B1 CsCl, (0 0 1) facet, d$_{slab}$ = 6.9 Å; HSE06@PBE; electron affinity: 0.89 eV
TaNbO5 [P21/m], (010) surface, 3.9 Å film; HSE06@PBE; electron affinity: 3.30 eV
Ag3Ge [P-6m2], (11-20) surface, 5.7 Å film; DFT-LDA; mean NN distance: 2.686 Å; extent of the slab's atomic coordinates along the surface normal: 4.037 Å; shortest interatomic distance d$_{min}$: 2.647 Å
tetragonal GeC$_3$ [P-4m2]; DFT-LDA; volume: 8.5 Å³/atom
rock-salt NaBr, (1 1 0) facet, d$_{slab}$ = 10.5 Å; r²SCAN; calculated E$_g$ (direct): 4.385 eV [expt.: bulk NaBr (Fm-3m): band gap = 7.1 eV]
Ge2Sb4SeTe7 [Cm], sheet, 1 layer; rVV10; cleavage energy E$_{cl}$: 0.45 J/m2
In2GaAlO6 [R3]; GGA-PBEsol; volume: 10.6 Å³/atom
ε-SnAg$_3$ [Pmmn], (1 0 0) facet, d$_{slab}$ = 7.2 Å; DFT-LDA (remark: doubtful); density of electronic states g(E) within roughly 0.2 eV on either side of the Fermi level: 0.298 states/eV per atom
AlZr$_2$C MAX phase, (11-20) facet, d$_{slab}$ = 6.5 Å; GGA-PBEsol (remark: doubtful: it includes the strain energy of another functional's geometry); γ$_{surf}$: 2.14 J/m2
trigonal Cd$_2$BaSb$_2$ [P-3m1], (10-11) facet, d$_{slab}$ = 7.5 Å; GGA-PBE; mean NN distance: 2.964 Å; extent of the slab's atomic coordinates along the surface normal: 4.626 Å; shortest interatomic distance d$_{min}$: 2.802 Å
tetragonal Hf$_5$CN$_4$ [I4/m]; MACE-MPA-0 (machine-learned potential); G$_{VRH}$: 163.2 GPa; polycrystalline Young's modulus (Hill): 412.8 GPa; elastic modulus C$_{11}$: 523.6 GPa; elastic modulus C$_{12}$: 175.1 GPa; elastic modulus C$_{13}$: 167.7 GPa; elastic modulus C$_{33}$: 564.9 GPa
tetragonal Li$_2$NaKSe$_2$ [P4mm], Se-site P (P$_\text{Se}$) (site 1 of 2), biaxial ε$_∥$ = +1% on (001), 12.5% P; HSE; calculated largest eigenvalue gap in the neighborhood of the Fermi level: 1.895 eV; calculated gap between the highest occupied and lowest unoccupied levels: 0.000 eV; total spin moment m$_s$ of the cell: 1 Bohr magnetons; max. atomic spin moment m$_s$: 0.327 Bohr magnetons
tetragonal InScY$_2$N$_4$ [I-4m2]; r²SCAN; lowest zone-center optical phonon frequency (negative if imaginary): 55.10 cm^-1
monoclinic Ge$_2$SSe [P2$_1$/m], free-standing 2D crystal, 2-layer slab; PBE0@PBE; calculated energy band gap: 2.18 eV [expt.: bulk Ge2SSe (alloy, Pnma): band gap = 1.28 eV (optical absorption)]
L12 Zn$_3$Nb [Pm-3m], neutral Zn vacancy (V$_\text{Zn}$), 32-site supercell; optB88-vdW; density of electronic states g(E) within roughly 0.4 eV on either side of the Fermi level: 0.453 states/eV per atom
rock-salt SnP [Fm-3m], (001) surface, 22.4 Å film; GGA-PBE (remark: doubtful); γ$_{surf}$: 0.44 J/m2
YFe2B2 [I4/mmm], (100) surface, 5.4 Å film; vdW-DF-cx; net magnetization: 0.51 μ_B/atom
NaLiTaNbO6 [R3], neutral O interstitial, 40-atom cell; HSE03; calculated largest eigenvalue gap in the neighborhood of the Fermi level: 4.205 eV; calculated gap between the highest occupied and lowest unoccupied levels: 4.205 eV
D023 Al$_3$Zr [I4/mmm], neutral Zr antisite on the Al site (Zr$_\text{Al}$) (site 2 of 3), 32-site supercell; r²SCAN; density of electronic states g(E) within roughly 0.4 eV on either side of the Fermi level: 0.289 states/eV per atom
rhombohedral ZnCd$_3$SeTe$_3$ [R3m], neutral Te antisite on the Zn site (Te$_\text{Zn}$), 32-site supercell, all Δμ = 0 relative to the elemental phases; MACE-MPA-0 (machine-learned potential); defect formation enthalpy ΔH$_f$: 2.02 eV
rock-salt NbC [Fm-3m]; rev-vdW-DF2; density of electronic states g(E) within roughly 0.4 eV on either side of the Fermi level: 0.370 states/eV per atom
rhombohedral Al$_2$S$_3$ [R-3c]; r2SCAN0; calculated largest eigenvalue gap in the neighborhood of the Fermi level: 4.436 eV; calculated gap between the highest occupied and lowest unoccupied levels: 4.436 eV [expt.: Al2S3 (P61): band gap = 4.1 eV]
rhombohedral Ga$_2$Li$_3$ [R-3m], (0001) facet, d$_{slab}$ = 9.2 Å; GGA-PBE; γ$_{surf}$: 1.64 J/m2
orthorhombic Si$_2$N$_2$O [Cmc2$_1$], (0 1 0) facet, d$_{slab}$ = 8.3 Å; DFT-LDA (remark: doubtful: it includes the strain energy of another functional's geometry); γ$_{surf}$: 2.32 J/m2